DFT results

Ba3Lu4O9 in R32 (ε_biax = +2% in the (0001) plane, all other strains zero) was studied in r²SCAN+D3(BJ), where its theoretical E_g (direct) equals 3.500 eV. As measured, unstrained Ba3Lu4O9 (R3) has a band gap of 5.64 eV (powder, diffuse reflectance).

Within DFT (r2SCAN), NbW in Cmme is found to have a density of states N(E) averaged over approximately E_F ± 0.2 eV of 0.648 states/eV per atom, a Fermi-surface average of v_F of 6.007 10⁵ m/s, an isotropically averaged Drude plasma energy of 7.122 eV, a product of resistivity and electron mean free path, averaged over directions of 7.684 10⁻¹⁶ Ω m² and an energy relative to the Cmmm phase of 4.88 meV per atom.

Within HSE12, MnP-type NiSi in Pnma (-2% uniaxial strain along [100]) is found to have a theoretical bandgap energy of 0.0 eV. Experiment gives unstrained NiSi (Pnma) a band gap of 0 eV (a metal, no gap).

Within SevenNet-l3i5 (machine-learned potential), LaAuZn2Ga in I-4m2 is found to have a frequency of the lowest Γ-point optical mode (negative values denote imaginary frequencies) of 27.88 cm⁻¹.

Within hybrid DFT (HSE06), CaYPtGa in Amm2 is found to have a compression modulus of 63 GPa.

Mn3Pt2 in P4/mmm (+2% uniaxial strain along [100]) was studied in DFT (r2SCAN) (remark: not the ground state), where its total magnetic moment per atom equals 2.6 μB/atom.

Within PET-OMat-S (machine-learned potential), Mo4AlPt3 in Amm2 (remark: without LO-TO splitting) is found to have a highest Γ-point phonon frequency of 304 cm⁻¹.

Within DFT (LDA), CsRbNaP in P63mc (remark: doubtful) is found to have a m_h* (harmonic average over directions) of 2.946 m₀.